Simulation summary

LDA gives a sheet of HfZrS2Te2 (Pm) (1 layer) (remark: doubtful) a work function Φ of 5.04 eV.
BLYP predicts that the (010) surface of Ni4GeSi (Pmn21) (10.0 Å film) has a work function Φ of 4.09 eV.
r²SCAN predicts that the (001) surface plane of alpha-Bi₂Pd (C2/m, No. 12) (16.8 Å film) has a work function Φ of 4.20 eV.
LDA gives the (110) surface of zinc-blende FeN (F-43m) (8.9 Å film) (remark: doubtful) a work function Φ of 5.33 eV.
r²SCAN predicts that the (112̄0) surface plane of CN₂TiW₂ (P6̄m2, No. 187) (5.7 Å film) has a work function Φ of 4.40 eV.
r²SCAN gives the (100) surface plane of As₂Ba₃La (Immm, No. 71) (7.0 Å film) a work function Φ of 2.35 eV.
PBE+D3(BJ) predicts that a two-dimensional structure of BrClN₂Ti₂ (R3m, No. 160) (3 layers) (remark: doubtful) has a work function Φ of 5.17 eV.
PBE+D3(BJ) predicts that a two-dimensional structure of Hf₂SSe₂Te (Cm, No. 8) (2 layers) has a work function Φ of 4.87 eV.
r²SCAN gives the (112̄0) surface plane of silicon carbide (R3̄m, No. 166) (7.7 Å film) a work function Φ of 4.95 eV. Measurements on SiC (phase not stated) find a work function of 3.5 eV (apparent (Richardson) work function, thermionic emission).
GGA-PBE gives the (112̄0) surface plane of CoNiSi₄ (R3̄m, No. 166) (7.5 Å film) a work function Φ of 5.07 eV.
GGA-PBE predicts that the (111) surface plane of CaF2-type cobalt disilicide (15.3 Å film) has a work function Φ of 5.08 eV. When CoSi2 (Fm-3m) is measured, the work function is 4.62 eV (polycrystal).
GGA-PBEsol predicts that the (112̄0) surface plane of GePb (P3m1, No. 156) (7.8 Å film) has a work function Φ of 4.09 eV.
r²SCAN predicts that the (110) surface plane of L10 FeNi (P4/mmm, No. 123) (7.0 Å film) has a work function Φ of 4.64 eV.
GGA-PBEsol predicts that the (010) surface plane of CdNa (Pmmn, No. 59) (7.8 Å film) has a work function Φ of 2.97 eV.
GGA-PBE gives the (110) surface of Fe2CoAg (Pmmm) (6.4 Å film) a work function Φ of 4.69 eV.
GGA-PBE predicts that the (010) surface of K2CuAs (Cmcm) (11.4 Å film) has a work function Φ of 2.68 eV.
r²SCAN predicts that a two-dimensional structure of GeSe₄Sn₃Te₄ (remark: doubtful) has a work function Φ of 5.13 eV.
revPBE predicts that the (010) surface plane of gold monoselenide (C2/m, No. 12) (3.7 Å film) has a work function Φ of 3.30 eV.
GGA-PBEsol predicts that the (112̄0) surface plane of niobium monosulfide (P6̄m2, No. 187) (6.5 Å film) has a work function Φ of 4.00 eV.
vdW-DF2 predicts that a two-dimensional structure of hexagonal graphite (carbon) (2 layers) has a work function Φ of 4.54 eV. Experiment gives C (graphene, P63/mmc) a work function of 4.6 eV (monolayer).
GGA-PBE gives a sheet of VSnS3Se (P21/m) (1 layer) a work function Φ of 5.68 eV.
GGA-PBE gives a two-dimensional structure of HfSSe₃Sn₂Te₂ (remark: doubtful) a work function Φ of 5.13 eV.
r²SCAN predicts that the (11-20) surface of ZrNbN2 (P-6m2) (7.7 Å film) has a work function Φ of 3.90 eV.
GGA-PBE gives the (110) surface plane of Al₂CuRu (P4/mmm, No. 123) (8.7 Å film) a work function Φ of 4.67 eV.